Simulation summary

crystal	symmetry	system	method	remark	result	lab value
tetragonal CsCaP	No. 129	neutral native phosphorus interstitial, periodic cell with 48 atoms	HSE06 hybrid DFT	-	calculated widest gap near the Fermi level 1.288 eV; calculated gap between filled and empty levels 0.821 eV; net spin moment of the cell 1 μB; largest spin moment on one atom 0.200 μB	-
trigonal Ba3Ti2PbO9	No. 164	-	DD-RSH-CAM	-	calculated widest gap near the Fermi level 4.407 eV; calculated gap between filled and empty levels 4.407 eV	-
monoclinic Zn3Al2Zr3N8	No. 8	neutral native zinc interstitial, periodic cell with 32 atoms	r2SCAN+rVV10	-	calculated widest gap near the Fermi level 0.997 eV; calculated gap between filled and empty levels 0.639 eV	-
monoclinic KFeTi2O6	No. 15	sulfur incorporated on the oxygen sublattice (site 3 of 3), substitution level 1/24	HSE06 hybrid DFT	not the ground state	calculated widest gap near the Fermi level 3.123 eV; calculated gap between filled and empty levels 3.123 eV; net spin moment of the cell 20 μB; largest spin moment on one atom 3.956 μB	-
monoclinic In4Ga2P3As3	No. 6	neutral gallium-on-indium antisite (site 1 of 4), periodic cell with 24 atoms	HSE06 hybrid DFT	-	calculated widest gap near the Fermi level 0.907 eV; calculated gap between filled and empty levels 0.907 eV	-
monoclinic Mg3Cd2HgS6	No. 8	neutral missing sulfur atom (site 3 of 6), periodic cell with 36 atoms	HSE06 hybrid DFT	-	calculated widest gap near the Fermi level 2.308 eV; calculated gap between filled and empty levels 2.308 eV	-
TiPdGe	F-43m	neutral Pd vacancy, 48-atom cell	HSE06 hybrid DFT	-	calculated widest gap near the Fermi level 0.499 eV; calculated gap between filled and empty levels 0.499 eV	-
tetragonal NaLiPo	No. 129	phosphorus incorporated on the polonium sublattice, substitution level 1/8	HSE06 hybrid DFT	doubtful: a missing or small moment may come from starting with too little spin, or none	calculated widest gap near the Fermi level 1.893 eV; calculated gap between filled and empty levels 0.000 eV	-
hexagonal Sr4Zn3F14	No. 189	sulfur incorporated on the fluorine sublattice (site 4 of 4), substitution level 1/28	GW (G₀W₀@r2SCAN)	-	calculated widest gap near the Fermi level 3.987 eV; calculated gap between filled and empty levels 3.799 eV	-
rhombohedral AlB4P3As2	No. 160	antimony incorporated on the arsenic sublattice (4-fold site), substitution level 1/14	evGW@r2SCAN	-	calculated widest gap near the Fermi level 1.049 eV; calculated gap between filled and empty levels 1.049 eV	-
tetragonal NaLiSeO4	No. 82	nitrogen incorporated on the oxygen sublattice, 6.25% N-doped	PBEsol0	-	calculated widest gap near the Fermi level 3.679 eV; calculated gap between filled and empty levels 3.679 eV; net spin moment of the cell 1 μB; largest spin moment on one atom 0.588 μB	-
Na2SVO4F3	P-1	neutral V-on-S antisite, 44-atom cell	DFT (PBEsol)	-	calculated widest gap near the Fermi level 1.632 eV; calculated gap between filled and empty levels 0.000 eV	-
Cu2TeBr6	R-3	-	HSE06+D3(BJ)	-	calculated widest gap near the Fermi level 2.243 eV; calculated gap between filled and empty levels 2.243 eV	-
trigonal In3Ga5Se6S2	No. 156	neutral sulfur-on-selenium antisite (site 1 of 6), periodic cell with 48 atoms	GW (G₀W₀@r2SCAN)	-	calculated widest gap near the Fermi level 1.633 eV; calculated gap between filled and empty levels 1.633 eV	-
triclinic TiGa6AlAs8	No. 1	middle one of the dopant pairs	HSE06 hybrid DFT	-	calculated widest gap near the Fermi level 0.823 eV; calculated gap between filled and empty levels 0.823 eV; net spin moment of the cell 2 μB; largest spin moment on one atom 0.895 μB	-
tetragonal LiOH	No. 129	neutral native lithium interstitial, periodic cell with 48 atoms	r2SCAN+D3(BJ)	-	calculated widest gap near the Fermi level 4.967 eV; calculated gap between filled and empty levels 0.000 eV	-
monoclinic O2I	No. 14	neutral missing oxygen atom (site 1 of 4), periodic cell with 24 atoms	HISS	-	calculated widest gap near the Fermi level 3.016 eV; calculated gap between filled and empty levels 3.016 eV	-
trigonal CsPdO6I	No. 149	neutral missing oxygen atom, periodic cell with 27 atoms	HSE06 hybrid DFT	-	calculated widest gap near the Fermi level 1.521 eV; calculated gap between filled and empty levels 1.521 eV	-
cubic SiN2	No. 205	cadmium incorporated on the silicon sublattice, 25% Cd-doped	GFN1-xTB (tight binding)	-	calculated widest gap near the Fermi level 2.830 eV; calculated gap between filled and empty levels 0.000 eV	-
Cs2ThCl6	Fm-3m	-	MN12-SX	-	calculated widest gap near the Fermi level 6.276 eV; calculated gap between filled and empty levels 6.276 eV	-
hexagonal SiO2	No. 182	copper incorporated on the silicon sublattice, substitution level 1/12	evGW@r2SCAN	doubtful	calculated widest gap near the Fermi level 4.202 eV	SiO2 (P3221): optical gap 8.5 eV (the onset of absorption, not the exciton's peak, at 80 K, by optical absorption, on a single crystal)
BaTiO3	C2221	P substituting for O (site 3 of 5), 1 in 18	r2SCAN meta-GGA	-	calculated widest gap near the Fermi level 0.462 eV; calculated gap between filled and empty levels 0.000 eV	undoped BaTiO3 (P4mm): band gap 3.15 eV
InGeS3	-	sheet	DFT-LDA	-	calculated widest gap near the Fermi level 1.607 eV; calculated gap between filled and empty levels 1.607 eV	-
monoclinic Ti2Pt2GeSi	No. 6	-	HSE06 hybrid DFT	-	calculated widest gap near the Fermi level 1.661 eV; calculated gap between filled and empty levels 1.661 eV	-